| Formula | Symmetry | System | Functional | Result | observed |
|---|---|---|---|---|---|
| Ga4TeSe3 | P63mc | temperature: 300, grain: 20 | Boltzmann equation in PET-MAD, on a structure that the potential relaxed and DFT didn't | mean phonon thermal conductivity κph at 300 K from the Peierls-Boltzmann equation with a learned interatomic potential 15.00 W/mK; maximum directional lattice thermal conductivity κ_lat at T = 300 K (BTE with MLIP force constants) 22.15 W/mK; MLIP-BTE phonon thermal conductivity at 300 K, minimised over all directions 0.70 W/mK; κL anisotropy (max/min) at 300 K from the phonon BTE with an ML potential 31.78; isotopically pure mean κL at 300 K (MLIP, BTE) 15.78 W/mK; average phonon linewidth as a percentage of frequency at 300 K from a BTE calculation with a machine learning potential (MLP) 0.80 % | - |
| intermetallic TbNbRu2 | P4/mmm | - | r²SCAN | B0 169 GPa | - |
| hafnium tantalum nitride (HfTaN) | P3m1 | spin-orbit: if heavy | Ziman's formula (on r²SCAN's electron-phonon coupling, with PBEsol's spin-orbit correction) | phonon-limited TCR at 300 K (r2SCAN, including any SOC correction) 0.417 % per K | - |
| Sc2Hf3N4 | P-3m1 | - | the Boltzmann equation for a metal (on r²SCAN's electron-phonon coupling, with PBEsol's spin-orbit correction) | conduction-electron mean free path at 300 K calculated with r2SCAN plus any correction for spin-orbit interaction 4.8 nm; r2SCAN electron-phonon resistivity at 300 K, SOC-corrected where applicable 53.39 μΩ·cm; line resistivity at 8 nm linewidth and 300 K (square cross-section, r2SCAN with any spin-orbit coupling correction) 78.9 μΩ·cm; τ_Drude(300 K) 10.04 fs; r2SCAN electrical resistivity anisotropy ratio (max/min, including any SOC correction) 1.08; ρph(300 K) along the best-conducting direction (r2SCAN, SOC-corrected where applicable) 50.61 μΩ·cm | - |
| yttrium nickel germanide (Y3NiGe2) | Pnma | (2 0 1) face | r²SCAN+rVV10 | γ_surf 1.42 J/m² | - |
| β-Ta | P42/mnm | - | r²SCAN | ρ(300 K) 199.1 μΩ·cm | Ta (P42/mnm): resistivity = 173 μΩ cm (film, 295 K) |
| La4MnOS6 | P63mc | - | r²SCAN | atomic volume 22.4 Å³/atom | volume = 22.12 Å³/atom (diffraction) |
| mercury tin selenide (HgSnSe) | Cmme | - | G0W0@r²SCAN | excited-electron lifetime at 2 eV from one-shot GW 12.6 fs; hot-electron inelastic mean free path at 2 eV calculated with G0W0 13.0 nm; hot-electron inelastic mean free path at 5 eV calculated with G0W0 2.2 nm; hot-hole lifetime at 2 eV (G0W0) 18.2 fs; G0W0 hole inelastic mean free path at 2 eV 12.0 nm | - |